Simulation summary

Within PBEsol, AlIn6P5As2 (R3m, No. 160) is found to have a volume of 25.4 Å³/atom.
NiMnAs (Pmm2, No. 25) was studied in MACE-MPA-0 (machine-learned potential), where its volume equals 13.6 Å³/atom.
Sc2AlN3 (I4/mmm) was studied in LDA, where its volume equals 10.1 Å³/atom.
awaruite (FeNi3) was studied in optB88-vdW, where its volume equals 11.1 Å³/atom. Experimentally, FeNi3 (Pm-3m) has a volume of 11.14 Å³/atom (diffraction).
Pd2TeSe3 (P2_1, No. 4) (+0.8% biaxial strain in the (010) plane) was studied in PBEsol, where its volume equals 20.6 Å³/atom.
Within PBEsol, WSi3O8 (C2, No. 5) (+1% uniaxial strain along [001]) is found to have a volume of 16.5 Å³/atom.
Cr2WNbN2 (P4mm, No. 99) was studied in PET-OMat-S (machine-learned potential), where its volume equals 11.0 Å³/atom.
Within PBEsol, MnAg (Pm-3m) (remark: not the ground state) is found to have a volume of 15.8 Å³/atom.
Sc3YLu2O9 (P3m1, No. 156) was studied in r2SCAN, where its volume equals 12.1 Å³/atom.
Within PBEsol, Cs2TeCl6 (Fm-3m, No. 225) is found to have a volume of 31.6 Å³/atom. In the lab, Cs2TeCl6 (Fm-3m) shows a volume of 31.65 Å³/atom (diffraction).
BaSrZrGeO6 (F-43m) was studied in rigid-ion Morse (force field), where its volume equals 13.0 Å³/atom.
Within vdW-DF-cx, CoMo2 (Fmmm) is found to have a volume of 13.6 Å³/atom.